1. Ga6AlP2As5 [Cm], uniaxial strain ∥ [100]: +0.5%: GFN1-xTB (tight binding) average volume per atom 23.3 Å³/atom
2. SrNbAsO6 [P312]: DFT (PBE) average volume per atom 14.0 Å³/atom
3. NbMo3S7Se [Pm], under biaxial strain of -1.5% in the (001) plane: GFN1-xTB (tight binding) (remark: doubtful: it relaxed to a cell whose proportions differ from the given one's by over 8%) average volume per atom 17.0 Å³/atom
4. LiAuCuIn [F-43m]: PET-OMat-S (machine-learned potential) average volume per atom 15.9 Å³/atom
5. Ta2NbN3 [P-6], under biaxial strain of +1% in the (0001) plane: SevenNet-l3i5 (machine-learned potential) average volume per atom 11.9 Å³/atom
6. pyrochlore Bi2Sn2O7 [Fd-3m], under biaxial strain of +4.5% in the (001) plane: DFT (PBEsol) average volume per atom 14.4 Å³/atom
7. zinc-blende InP [F-43m]: Vashishta (force field) average volume per atom 25.3 Å³/atom [expt.: volume 25.27 Å³/atom (diffraction)]
8. Sc4InN5 [R-3m]: DFT (r2SCAN) average volume per atom 11.6 Å³/atom
9. PtHgSi [F-43m]: SevenNet-l3i5 (machine-learned potential) average volume per atom 19.6 Å³/atom
10. CoAuSb4 [C2/m]: rev-vdW-DF2 average volume per atom 22.8 Å³/atom
11. In3Li5O4 [C2/m]: SevenNet-0 (machine-learned potential) average volume per atom 14.5 Å³/atom
12. rhombohedral double perovskite Ba2BiSbO6: MACE-MPA-0 (machine-learned potential) average volume per atom 16.3 Å³/atom [expt.: volume 15.66 Å³/atom (diffraction)]
13. ordered Cd0.75Zn0.25S0.5Se0.5 [R3m]: PET-OMat-S (machine-learned potential) average volume per atom 26.4 Å³/atom
14. Ga3P2As [P3m1]: DFT (PBE) average volume per atom 21.8 Å³/atom
15. ReO3-type WO3: PET-OMAD-S (machine-learned potential) average volume per atom 13.8 Å³/atom [expt.: WO3 (P21/c): volume 13.22 Å³/atom (diffraction)]
16. RuNi3Si8 [C2/m]: DFT (PBE) average volume per atom 13.8 Å³/atom
17. KAg2AsO4 [I-42m]: SevenNet-0 (machine-learned potential) average volume per atom 16.3 Å³/atom [expt.: volume 15.42 Å³/atom (293 K, diffraction)]
18. SiO2 [P1], -3.6% biaxial strain in the (001) plane: Vashishta (force field) average volume per atom 16.0 Å³/atom [expt.: unstrained SiO2 (P1): volume 14.74 Å³/atom (diffraction)]
19. IrS2 [P-3m1]: DFT-LDA average volume per atom 16.2 Å³/atom [expt.: IrS2 (Pnma): volume 16.54 Å³/atom (diffraction)]
20. W3MoSi8 [C2/m]: DFT (PBEsol) average volume per atom 13.4 Å³/atom
21. Tl2Ga2SeTe3 [Cmcm]: PET-OMAD-S (machine-learned potential) average volume per atom 28.5 Å³/atom
22. Bi-II: PBE+SOC average volume per atom 34.9 Å³/atom [expt.: Bi (R-3m): volume 34.99 Å³/atom (4 K, diffraction)]
23. InGa3Al2N6 [Cm], under biaxial strain of -1% in the (001) plane: DFT (r2SCAN) average volume per atom 11.5 Å³/atom
24. Mg4Sb2O [I4/mmm]: DFT (PBEsol) average volume per atom 19.1 Å³/atom
25. PbCdH4 [P4/mmm]: DFT-LDA average volume per atom 11.8 Å³/atom
26. MoIrSiGe [Pmm2]: DFT (r2SCAN) average volume per atom 14.0 Å³/atom
27. rock-salt LaSe [Fm-3m]: PBE+D3 average volume per atom 28.0 Å³/atom [expt.: volume 27.65 Å³/atom (diffraction)]
28. rutile TiO2 [P42/mnm]: DFT (PBEsol) average volume per atom 10.4 Å³/atom [expt.: volume 10.41 Å³/atom (diffraction)]
29. Ge2InGaTe5 [P3m1], at 1 GPa: DFT-LDA average volume per atom 26.3 Å³/atom
30. B2 NiAl [Pm-3m], external pressure of 4.5 GPa: MACE-MPA-0 (machine-learned potential) average volume per atom 11.7 Å³/atom [expt.: NiAl (Pm-3m) at ambient pressure: volume 11.96 Å³/atom (diffraction)]
31. TiMoN [F222]: PET-OMat-S (machine-learned potential) average volume per atom 12.4 Å³/atom
32. MnFeSe2 [P-3m1], -0.8% uniaxial strain along [0001]: DFT (PBE) average volume per atom 16.6 Å³/atom